crystal; space group; case; method; remark; result; experiment
In2AuSb3; P-3m1, No. 164; -; SevenNet-l3i5 (machine-learned potential); -; "elastic constant C11 38.75 GPa; elastic constant C12 38.92 GPa; elastic constant C13 32.33 GPa; elastic constant C33 45.04 GPa; elastic constant C44 4.26 GPa"; -
La3AgSiS7; P63; -; PET-OMat-S (machine-learned potential); -; volume 23.2 Å³/atom; volume 22.67 Å³/atom (293 K, diffraction)
MgGeN2; R-3m; -; PBE; -; "elastic constant C13 42.17 GPa; elastic constant C33 400.1 GPa; elastic constant C44 125.2 GPa; Poisson's ratio (Hill average) 0.178; longitudinal speed of sound in a polycrystal 8.429 km/s; transverse speed of sound in a polycrystal 5.274 km/s"; -
ZrHfTi2O8; P-1, No. 2; -1% biaxial strain in the (001) plane; PBE; -; mean electron effective mass 0.99 m_e; -
Y2FeGe4O12; P-1, No. 2; -; r2SCAN; -; net magnetic moment 0.21 μB/atom; -
SnGeO4; P321; at 2 GPa; r2SCAN; -; volume 19.4 Å³/atom; -
Al4TeSe2S; P3m1; -1.6% uniaxial strain along [1-100]; HSE06@PBE; -; theoretical smallest direct gap 1.843 eV; -
BaTiO3; Pm-3m, No. 221; on the lattice of PbTiO3; RPBE; -; mean electron effective mass 0.60 m_e; BaTiO3 (P4mm): electron mass 6.5 m_e (n-type)
TaNbS3Se; P3m1, No. 156; -; LDA; -; theoretical band gap 0.00 eV; -
WSSe; P-6m2, No. 187; -; PBE+D3(BJ); without LO-TO splitting; highest zone-center phonon frequency 424 cm-1; WSSe (P3m1): highest zone-centre phonon 422 cm⁻¹ (film, 1 layer, 10 K, Raman)
WO3; P4/nmm; -; PET-MAD-S 1.6 (machine-learned potential); -; "elastic constant C44 53.33 GPa; Poisson's ratio (Hill average) 0.256; longitudinal speed of sound in a polycrystal 6.135 km/s; transverse speed of sound in a polycrystal 3.515 km/s; elastic Debye temperature 483.7 K"; WO3 (phase not stated): Debye temperature 380 K (1 to 55 K, calorimetric, heat capacity)
W4Mo3; Fmmm, No. 69; -0.5% biaxial strain in the (001) plane; LAK; -; "density of states within about 0.2 eV of the Fermi level 0.441 states/eV per atom; energy relative to the unstrained cell 1.453 meV/atom; mean in-plane stress, positive in tension -2.576 GPa"; -
Fe2PCl; -; sheet; PBEsol; -; net magnetic moment 1.14 μB/atom; -
CrSi2; Fm-3m, No. 225; -; HSE06; -; largest spin moment on one atom 3.365 μB; -
elpasolite Cs2AgInCl6; -; +1% uniaxial strain along [111]; mBJ; doubtful; hole mass (harmonic mean over directions) 0.955 m_e; -
Rh; Fm-3m; -; r2SCAN; -; "density of states within about 0.2 eV of the Fermi level 1.281 states/eV per atom; mean Fermi velocity 6.207 10⁵ m/s"; -
marcasite-type RuTe2; Pnnm, No. 58; -; PET-OMat-S (machine-learned potential); -; lowest optical phonon at the zone centre (negative if imaginary) 99.55 cm⁻¹; -
In8SeSTe6; Cmm2, No. 35; +2% uniaxial strain along [001]; PBE; -; "energy relative to the unstrained cell 1.037 meV/atom; uniaxial stress, positive in tension 0.518 GPa"; -
Ba2ZrTiO6; Amm2; -; PBE; -; volume 14.5 Å³/atom; -
B2 RhFe; -; -; PW91; -; theoretical band gap 0.00 eV; -
LaBiFe2O6; R32, No. 155; -; PBEsol; -; net magnetic moment 0.60 μB/atom; -
ordered Pd2Ge0.5Si0.5; P-6, No. 174; -0.5% biaxial strain in the (0001) plane; PBEsol; -; volume 14.3 Å³/atom; -
Nb2O5; I4/mmm, No. 139; -; SevenNet-0+D3(BJ) (machine-learned potential); -; energy relative to the Cmmm structure 141.4 meV/atom; -
Sr4MoFe3O12; P4/mmm, No. 123; -3% uniaxial strain along [100]; PBEsol; -; net magnetic moment 0.49 μB/atom; -
AlBN2; P-6m2, No. 187; at 1.5 GPa; PBE+D3(BJ); doubtful; lattice constant c 6.527 Å; -
B2 MnZn; Pm-3m; -1.6% biaxial strain in the (001) plane; RPBE; -; volume 14.5 Å³/atom; unstrained MnZn (Pm-3m): volume 14.47 Å³/atom (diffraction)
B1 ZrC; -; -; PET-OMat-S (machine-learned potential); -; "longitudinal speed of sound in a polycrystal 8.049 km/s; transverse speed of sound in a polycrystal 4.870 km/s; elastic Debye temperature 680.6 K"; longitudinal speed of sound 8.24 km/s (298 K), Debye temperature 699 K (experimental value quoted from Chang)
BiS2; C2/m, No. 12; +0.8% uniaxial strain along [100]; MACE-MPA-0+D3(BJ) (machine-learned potential); -; "energy relative to the unstrained cell 0.300 meV/atom; uniaxial stress, positive in tension 0.521 GPa"; -
ilmenite CdSnO3; -; -; PBEsol; doubtful; hole mass (harmonic mean over directions) 2.544 m_e; -
MgCd2Zn3O6; P3m1, No. 156; -1% biaxial strain in the (0001) plane; MACE-MPA-0 (machine-learned potential); -; volume 13.7 Å³/atom; -
NaYSeTe; R3m, No. 160; on the lattice of NaBiSeTe; PBE; -; "mean distance to the nearest neighbour 3.043 Å; mean distance from the Y site to its 6 nearest neighbours 3.023 Å"; -
In2GaAs3; Imm2, No. 44; -; PBE; -; volume 27.6 Å³/atom; -